Computed values

r2SCAN gives the tungsten titanium sulfide W₂TiS₆ in P6̄m2, hexagonal a DOS near E_F (about ±0.2 eV) of 0.177 states/eV per atom. r2SCAN gives zinc silicate-V in Imma, orthorhombic (ε_biax = -3.6% in the (100) plane) a volume per atom of 9.5 Å³/atom. Experimentally, unstrained Zn2SiO4 (Imma) has a volume of 9.90 Å³/atom (diffraction).